Simulation summary

When TiAg2In (space group F-43m) (on the lattice of ZrAg2In) is calculated with r²SCAN, the mean distance to the nearest neighbour is 2.936 Å and the mean distance from the Ti site to its 8 nearest neighbours is 2.936 Å.
When PdAu₄In (space group P1̄) is calculated with BEEF-vdW, the calculated band gap is 0.0 eV.
When BaCa₂I₆ (space group R3̄m) is calculated with rVV10, the volume is 43 Å³/atom.
When Zn4SSeTe2 (space group I-42m) is calculated with TASK, the hole mass (harmonic mean over directions) is 0.322 m_e.
We ran r2SCAN+rVV10 on Ge2MnSe4 (space group R-3m) (at 3 GPa) and found that its volume is 21 Å³/atom.
We ran GGA-PBEsol on HgYOSe (space group C2) and found that its mean distance from the Y site to its 4 nearest neighbours is 2.218 Å.
Experimentally, ZrPtGe (Pnma) at ambient pressure has a volume of 16.91 Å³/atom (295 K, diffraction). When ZrPtGe (space group F4̄3m) (pressure: 1.5 GPa) is calculated with LDA, the volume is 19 Å³/atom.
When BaPdGeSi₂ (space group I4mm) is calculated with HSE, the bulk modulus is 79 GPa.
We ran GGA-PBEsol on Hg₂Zn₃Se₂Te₃ (space group R3m) (remark: without LO-TO splitting) and found that its highest zone-center phonon is 224 cm-1.
When TiNbWAl (space group I4/mmm) is calculated with HSE, the density of states within about 0.4 eV of the Fermi level is 0.416 states/eV per atom, the shear modulus (Hill average) is 59.37 GPa, the Young's modulus (Hill average) is 160.1 GPa, the highest zone-centre vibration of the computed cell is 344.2 cm⁻¹, the energy of mixing from Ti2WAl and Nb2WAl in the P4/mmm structure is -24.99 meV/atom and the Poisson's ratio (Hill average) is 0.348.
When LuH₂O₂Cl (space group P2₁/m) is calculated with MACE-MPA-0 (machine-learned potential), the lowest optical phonon at the zone centre (negative if imaginary) is 89.07 cm⁻¹.
When Pt₄Te₄SSe₃ (space group Cm) is calculated with rVV10, the density of states within about 0.4 eV of the Fermi level is 0.357 states/eV per atom, the shear modulus (Hill average) is 27.99 GPa, the Young's modulus (Hill average) is 71.38 GPa, the Poisson's ratio (Hill average) is 0.275, the longitudinal speed of sound in a polycrystal is 3.166 km/s and the transverse speed of sound in a polycrystal is 1.764 km/s.
When Sr₂HfS₄ (space group I4/mmm) is calculated with HLE16 (remark: doubtful), the mean electronic relative permittivity is 5.737 and the long-wavelength refractive index (mean over directions) is 2.395.
We ran PBEsol+DMFT on Mn₂CoAl (space group F4̄3m) (-0.5% uniaxial strain parallel to [001]) and found that its largest lasting moment of a d shell in the paramagnet is 3.144 μB and its largest instantaneous moment of a d shell is 3.405 μB.
We ran rSCAN on CdRhPdZn (space group F-43m) and found that its calculated band gap is 0.0 eV.
We ran SevenNet-l3i5 (machine-learned potential) on La2Cu3Si (space group Pmm2) and found that its shear modulus (Hill average) is 19.67 GPa, its Young's modulus (Hill average) is 54.19 GPa, its Poisson's ratio (Hill average) is 0.378, its longitudinal speed of sound in a polycrystal is 3.925 km/s, its transverse speed of sound in a polycrystal is 1.740 km/s and its elastic Debye temperature is 211.4 K.